We ran DFT (PBEsol) on Fe9PtNi2 (space group P4/mmm) and found that its length of lattice vector a is 3.921 Å and its lattice constant c is 9.035 Å.
We ran r2SCAN meta-GGA on Ca substituting for La in MgLa2GeO6 (space group R-3) (1 in 8) and found that its length of lattice vector a is 5.517 Å, its lattice constant c is 13.29 Å, its mean dopant–neighbour distance over the 3 closest atoms is 2.414 Å and its ΔV_atom/V_atom is -0.472 %.
We ran r2SCAN meta-GGA on As_Nb (8-fold site) in Nb5Si3 (space group P63/mcm, no. 193) (1/20 substitution) and found that its length of lattice vector a is 7.581 Å, its lattice constant c is 5.204 Å, its mean dopant–neighbour distance over the 8 closest atoms is 2.673 Å and its ΔV_atom/V_atom is -0.265 %.
When Ta_In in delafossite AgInO2 (space group R-3m, no. 166) (1/7 substitution) is calculated with r2SCAN meta-GGA, the length of lattice vector a is 3.274 Å, the lattice constant c is 19.38 Å, the mean dopant–neighbour distance over the 6 closest atoms is 2.012 Å and the ΔV_atom/V_atom is 1.629 %.
When Sn_S in 2H-TaS2 (x_Sn = 6.25%) is calculated with r2SCAN+D3(BJ), the length of lattice vector a is 3.303 Å, the lattice constant c is 11.96 Å, the mean dopant–neighbour distance over the 3 closest atoms is 2.662 Å and the ΔV_atom/V_atom is -2.104 %.
When LaCu2Zn2 (space group I4/mmm, no. 139) is calculated with r2SCAN meta-GGA, the length of lattice vector a is 4.095 Å and the lattice constant c is 10.80 Å.
We ran r2SCAN+D3(BJ) on Te_Cl (site 3 of 6) in FeCl3 (space group P1, no. 1) (1/24 substitution) and found that its length of lattice vector a is 3.716 Å, its unit-cell parameter b is 7.006 Å, its lattice constant c is 9.297 Å, its mean dopant–neighbour distance over the 2 closest atoms is 2.643 Å and its ΔV_atom/V_atom is 1.520 %.
We ran r2SCAN meta-GGA on Hg_Al in Al2BiSbO8 (space group Cmmm, no. 65) (1/4 substitution) and found that its length of lattice vector a is 6.455 Å, its unit-cell parameter b is 6.634 Å, its lattice constant c is 6.356 Å, its mean dopant–neighbour distance over the 6 closest atoms is 2.192 Å and its ΔV_atom/V_atom is 6.332 %.
We ran r2SCAN+D3(BJ) on V substituting for S in GaS (space group R-3m) (25% V) and found that its length of lattice vector a is 3.477 Å, its lattice constant c is 22.35 Å, its mean dopant–neighbour distance over the 3 closest atoms is 2.350 Å and its ΔV_atom/V_atom is -9.645 %.
When Ga substituting for Zn in BaLa2ZnO5 (space group I4/mcm) (1 in 4) is calculated with r2SCAN meta-GGA, the length of lattice vector a is 6.919 Å, the lattice constant c is 11.54 Å, the mean dopant–neighbour distance over the 4 closest atoms is 1.855 Å and the ΔV_atom/V_atom is 0.026 %.
When InS (space group C2/m, no. 12) is calculated with r2SCAN+D3(BJ), the length of lattice vector a is 6.713 Å, the unit-cell parameter b is 3.876 Å, the lattice constant c is 8.443 Å, the calculated density is 4.605 g/cm³, the average distance from each atom to its closest neighbor is 2.522 Å and the In–neighbour distance averaged over the 4 closest atoms is 2.589 Å. As measured, InS (orthorhombic, Pnnm) has a density of 5.2 g/cm³ (298 K).
When TiIrGe (space group Pnma, no. 62) is calculated with r2SCAN meta-GGA, the length of lattice vector a is 6.292 Å, the unit-cell parameter b is 3.944 Å and the lattice constant c is 7.362 Å. As measured, it has a = 6.267, b = 3.944, c = 7.362 Å (polycrystal, 295 K, powder XRD, on the paper's own axes).
We ran r2SCAN meta-GGA on Hg_Cd in a sheet of CdI2 (1/16 substitution) and found that its length of lattice vector a is 4.303 Å, its height difference Δz between the highest and lowest atoms is 3.435 Å, its mean dopant–neighbour distance over the 6 closest atoms is 3.043 Å and its areal strain based on area per atom is 0.119 %.
When TaFe (space group Pm-3m, no. 221) is calculated with DFT (PBEsol), the length of lattice vector a is 3.027 Å, the calculated density is 14.18 g/cm³, the average distance from each atom to its closest neighbor is 2.622 Å and the shortest interatomic distance is 2.622 Å.
We ran r2SCAN meta-GGA on ordered InP0.375As0.625 (space group R3m, no. 160) and found that its length of lattice vector a is 4.265 Å and its lattice constant c is 83.63 Å.
When Cd_Mg in MgY3O (space group R-3m, no. 166) (1/7 substitution) is calculated with r2SCAN meta-GGA, the length of lattice vector a is 6.827 Å, the lattice constant c is 8.359 Å, the mean dopant–neighbour distance over the 12 closest atoms is 3.400 Å and the ΔV_atom/V_atom is -0.505 %.
We ran r2SCAN meta-GGA on Cu_Mn in Nb3MnS6 (space group P6322, no. 182) (1/4 substitution) and found that its length of lattice vector a is 5.824 Å, its lattice constant c is 12.47 Å, its mean dopant–neighbour distance over the 6 closest atoms is 2.460 Å and its ΔV_atom/V_atom is -0.738 %.
We ran r2SCAN+D3(BJ) on CdIn15Se16 (space group P3m1) and found that its length of lattice vector a is 8.093 Å and its lattice constant c is 16.53 Å.
We ran r2SCAN meta-GGA on Ti substituting for Nb (site 1 of 4) in Nb2W2CN3 (space group P3m1) (25% Ti) and found that its length of lattice vector a is 2.910 Å, its lattice constant c is 22.77 Å, its mean dopant–neighbour distance over the 6 closest atoms is 2.208 Å and its ΔV_atom/V_atom is -1.372 %.
We ran r2SCAN meta-GGA on Y3IrPdAgIn3 (space group P3, no. 143) and found that its length of lattice vector a is 7.760 Å and its lattice constant c is 3.804 Å.
We ran DFT (PBEsol) on Gd substituting for Ti in rock-salt TiC (space group Fm-3m) (1 in 16) and found that its length of lattice vector a is 4.342 Å, its mean dopant–neighbour distance over the 6 closest atoms is 2.272 Å and its ΔV_atom/V_atom is 3.434 %.
We ran r2SCAN meta-GGA on Sc2AlSi2 (space group P4/mbm) and found that its length of lattice vector a is 6.582 Å and its lattice constant c is 4.000 Å.
We ran r2SCAN meta-GGA on In4GeS3 (space group Pmmn, no. 59) and found that its length of lattice vector a is 5.595 Å, its unit-cell parameter b is 8.777 Å and its lattice constant c is 8.534 Å.
We ran r2SCAN meta-GGA on Ag substituting for Ir in Mg3Ir2Cu (space group C2/m) (1 in 8) and found that its length of lattice vector a is 4.347 Å, its unit-cell parameter b is 13.08 Å, its lattice constant c is 3.167 Å, its mean dopant–neighbour distance over the 14 closest atoms is 2.904 Å and its ΔV_atom/V_atom is 1.711 %.
When Hf2V3Mo2 (space group C2/m, no. 12) is calculated with r2SCAN meta-GGA, the length of lattice vector a is 7.728 Å, the unit-cell parameter b is 4.466 Å, the lattice constant c is 7.020 Å, the calculated density is 10.34 g/cm³, the average distance from each atom to its closest neighbor is 2.661 Å and the Hf–neighbour distance averaged over the 14 closest atoms is 2.946 Å.
We ran r2SCAN meta-GGA on Au_Zn in CsYZnTe3 (space group Cmcm, no. 63) (1/6 substitution) and found that its length of lattice vector a is 4.381 Å, its unit-cell parameter b is 17.22 Å, its lattice constant c is 11.68 Å, its mean dopant–neighbour distance over the 4 closest atoms is 2.808 Å and its ΔV_atom/V_atom is -0.676 %.
When Hf4VN4 (space group I4/m, no. 87) is calculated with DFT (PBEsol), the length of lattice vector a is 6.899 Å, the lattice constant c is 4.510 Å, the calculated density is 12.70 g/cm³, the average distance from each atom to its closest neighbor is 2.146 Å and the shortest interatomic distance is 2.138 Å.
We ran r2SCAN meta-GGA on Ta_W in RbInW2O8 (space group P-3m1, no. 164) (1/6 substitution) and found that its length of lattice vector a is 5.892 Å, its lattice constant c is 7.578 Å, its mean dopant–neighbour distance over the 4 closest atoms is 1.844 Å and its ΔV_atom/V_atom is 0.569 %.
We ran r2SCAN meta-GGA on Cs4CaF5 (space group I4/m, no. 87) and found that its length of lattice vector a is 11.34 Å and its lattice constant c is 4.501 Å.
We ran HSE06 hybrid DFT on KCaBiI6 (space group P312, no. 149) and found that its length of lattice vector a is 7.998 Å, its lattice constant c is 7.798 Å, its calculated density is 4.035 g/cm³, its average distance from each atom to its closest neighbor is 3.151 Å and its shortest interatomic distance is 3.088 Å.
When C_N in Zn2GeSiN4 (space group I-42m, no. 121) (1/16 substitution) is calculated with r2SCAN meta-GGA, the length of lattice vector a is 4.311 Å, the lattice constant c is 9.287 Å, the mean dopant–neighbour distance over the 4 closest atoms is 1.940 Å and the ΔV_atom/V_atom is 0.749 %.
We ran r2SCAN meta-GGA on SrSe2 (space group C2/c) and found that its length of lattice vector a is 9.640 Å, its unit-cell parameter b is 4.755 Å and its lattice constant c is 8.844 Å.